At the PBEsol+DMFT level, C₆H₁₈Cr₂N₁₂ (space group No. 148) (uniaxial [1-100] strain of -1.6%) shows a calculated band gap of 2.40 eV.
At the HSE06 level, Ag2SiS3 (space group P21/c) (+3% uniaxial strain along [010]) shows a calculated band gap of 2.54 eV.
According to r2SCAN0, Zn3STe2 (space group Imm2) has a calculated band gap of 3.10 eV.
As measured, Sr2YNbO6 (P21/c) at ambient pressure has a band gap of 3.9 eV (powder, diffuse reflectance). According to HSE06, strontium yttrium niobate (space group No. 14) (under 8 GPa pressure) has a calculated band gap of 5.01 eV.
According to HISS, Nb7 Ru1 (space group No. 229) (uniaxial [001] strain of +4.5%) has a calculated band gap of 0.00 eV.
According to HSE06, In3PAsSb (space group Pm) has a calculated band gap of 0.16 eV.
According to HISS+SOC, Au2 Mo3 (space group No. 139) has a calculated band gap of 0.00 eV.
At the HSE06 level, Co1 Ir1 Lu2 (space group No. 123) (under 10 GPa pressure) shows a calculated band gap of 0.00 eV.